Computed values

| Crystal | Space group | Theory | Mean atomic volume [Å³ per atom] | lab value |
|---|---|---|---|---|
| NaB(OH)4 | P21/c | r²SCAN+rVV10 | 8.4 | volume = 8.88 Å³/atom (diffraction) |
| tavorite-type ferric hydroxysulfate | - | r²SCAN+U | 10.7 | - |
| SnRhAgS$_4$ | Imma, No. 74 | r²SCAN | 20.3 | - |
| AgCs$_2$F$_4$ | Cmce, No. 64 | r²SCAN | 21.3 | AgCs2F4 (I4/mmm): volume = 21.27 Å³/atom (diffraction) |
| CeKGeSe$_4$ | P2$_1$, No. 4 | r²SCAN+rVV10 | 29.1 | - |
| zirconium(I) bromide | R$\bar{3}$m, No. 166 | r²SCAN+rVV10 | 25.1 | volume = 24.86 Å³/atom (diffraction) |
| Sc$_5$AsS$_5$ | C2/m, No. 12 | r²SCAN | 19.7 | - |
| LaBa$_2$O$_3$ | Immm, No. 71 | r²SCAN | 19.6 | - |
| silver pyrotungstate | P$\bar{1}$, No. 2 | r²SCAN | 13.7 | volume = 13.88 Å³/atom (diffraction) |
| MgNiF6 | R-3 | r²SCAN+U | 11.0 | - |
| PtSe$_4$ | P2$_1$/c, No. 14 | r²SCAN+rVV10 | 22.8 | - |
| WSrBa$_2$O$_6$ | C2/m, No. 12 | r²SCAN | 15.8 | - |
| TiNi$_4$GeO$_8$ | F$\bar{4}$3m, No. 216 | r²SCAN+U | 10.2 | - |
| olivine-type Mn$_2$SiSe$_4$ | - | r²SCAN | 22.9 | - |
| Hg2Cd2ZnSe5 | I-4m2 | r²SCAN+rVV10 | 27.3 | - |
| BaLiBS$_3$ | P2$_1$/c, No. 14 | r²SCAN | 21.6 | volume = 21.44 Å³/atom (diffraction) |